First-principles data

crystal & symmetry & case & functional & remark & result & observed \\
\hline
Pt2PbGa2 & P63/mmc & - & PET-MAD-S 1.6 (machine-learned potential) & - & bulk modulus B 106 GPa & - \\
YScCu2O4 & P-3m1 & -3.6% (0001) biaxial strain & DFT (PBEsol) & - & electron effective mass 0.91 m_0 & - \\
Ru7Co & Fm-3m & (001) in-plane biaxial strain of +1.6%, no out-of-plane cell relaxation & DFT (LDA) & - & calculated energy gap 0.00 eV & - \\
PuGa2 & P6/mmm & +1.5% (11-20) biaxial strain & DFT (PBEsol) & - & strain along the (11-20) plane normal -1.061 % & - \\
FePtPdCu & F-43m & - & DFT (LDA) & - & calculated energy gap 0.00 eV & - \\
C10H8Cl2CuI2N2 & P-1 & - & optB88-vdW & - & hole conductivity effective mass (directional harmonic mean) 2.124 m_0; maximum spin magnetic moment on a single atom 0.475 μ_B & - \\
Ag2TiN2 & P-3m1 & - & DFT (r2SCAN) & - & bulk modulus B 158 GPa & - \\
CsLaPb2O6 & P4/mmm & - & HSEsol & - & calculated energy gap 0.00 eV & - \\
CePtNi3Pd & Imma & - & DFT (PBEsol) & - & formation energy per atom -0.45 eV atom⁻¹ & - \\
NbSTe & Cm & - & r2SCAN+rVV10 & - & formation energy per atom -0.90 eV atom⁻¹ & - \\
BiSbO4 & Cmc21 & - & MACE-MPA-0+D3(BJ) (machine-learned potential) & - & average volume per atom 13.4 Å^3/atom & BiSbO4 (C2/c): volume = 12.86 Å³/atom (293 K, diffraction) \\
oxygen & I4/mmm & P = 4 GPa, initial symmetry Fmmm & r2SCAN-L & doubtful: the cell's symmetry or starting geometry may have kept it from a lower structure & density of states within about 0.2 eV of the Fermi energy 0.379 states/eV per atom; average Fermi velocity 5.640 10⁵ m/s; relative enthalpy ΔH vs. the I4/mmm polymorph 0.000 meV atom⁻¹ & - \\
CH7F5N6O2S & P-1 & at 3 gigapascals & r2SCAN+D3(BJ) & without LO-TO splitting & highest optical phonon frequency at Γ 3705 cm-1 & - \\
InTi3Bi5 & P6/mmm & - & PET-OMat-S (machine-learned potential) & - & elastic stiffness constant C11 85.50 GPa; elastic stiffness constant C12 41.50 GPa; elastic stiffness constant C13 18.52 GPa; elastic stiffness constant C33 77.53 GPa; elastic stiffness constant C44 -3.96 GPa & - \\
CsCrSO6 & P312 & at the lattice parameters of CsMoSO6 & LAK & - & magnetization M 0.11 Bohr magnetons per atom & - \\
Pb2SnS3 & I4/mmm & - & DFT (r2SCAN) & - & ρ_calc 6.699 g/cm³; average nearest-neighbor distance ⟨d_NN⟩ 2.923 Å; lattice constant a 4.190 Å; lattice constant c 17.77 Å; average Sn-site bond length (6 nearest neighbors) 2.942 Å & - \\